{"formula": "SnCd3Se2Te2", "sg": "P4mm", "xc": "rev-vdW-DF2", "atomic volume [A^3/atom]": 26.7}
{"formula": "Cr5S8", "sg": "P-3m1", "case": "at a pressure of 2 GPa", "xc": "PET-OMat-S (machine-learned potential)", "atomic volume [A^3/atom]": 16.5}
{"formula": "VIn2PO8", "sg": "Amm2", "xc": "PET-OMAD-S (machine-learned potential)", "atomic volume [A^3/atom]": 12.9}
{"formula": "wurtzite boron phosphide", "xc": "WC", "atomic volume [A^3/atom]": 11.6, "experiment": "BP (F-43m): volume 11.68 Å³/atom (diffraction)"}